PBEsol gives TiNiSi2 (Pmn21) a density of states within about 0.2 eV of the Fermi energy of 0.360 states/eV per atom.
LDA gives ZrTe2 (P-3m1) a density of states within about 0.2 eV of the Fermi energy of 0.324 states/eV per atom and a mean carrier speed at the Fermi energy of 5.361 10⁵ m/s.
r²SCAN+D3(BJ)-ATM predicts that Ga3AsSb2 (P3m1) has a theoretical band gap of 0.0 eV.
r2SCAN predicts that MgFBr (P63/mmc) (uniaxially strained by +2.4% along [1-100], zero transverse strain) has an average nearest-neighbour interatomic distance of 2.138 angstrom, a minimum first-shell distance around Mg of 1.862 angstrom and a longest Mg–neighbour distance in the first coordination sphere of 1.862 angstrom.
rVV10 gives Bi2InSbTe6 (R3m) a formation enthalpy of -0.2 eV atom⁻¹.
r2SCAN gives MnCu2Al Heusler alloy (Fm-3m) a V/N of 13 Å3/atom. As measured, it has a volume of 13.17 Å³/atom (diffraction).
BLYP predicts that A15 Nb3Ga (Pm-3n) has a formation enthalpy of -0.1 eV atom⁻¹.
PBE gives LiAgCl2 (Pmn21) a V/N of 24 Å3/atom.